Simulation summary

Within MGGAC, ScLaO$_3$ [C2/c, monoclinic] is found to have a computed band gap E$_g$ of 4.90 eV. In the lab, ScLaO3 (Pnma) shows a band gap of 6.0 eV (onset of optical conductivity).
CsRbLi4BiSb [Pmm2] (at 4 GPa) was studied in evGW@r2SCAN, where its computed band gap E$_g$ equals 2.05 eV.
Within r2SCAN+SOC, Si$_2$CGe [P3m1, trigonal] (+2.4% biaxial strain in the (0001) plane, other dimensions held) is found to have a computed band gap E$_g$ of 0.00 eV.
Within DD-RSH-CAM, B$_3$As$_2$Sb [I$\bar{4}$m2, tetragonal] (+1% biaxial strain in the (001) plane) is found to have a computed band gap E$_g$ of 1.37 eV.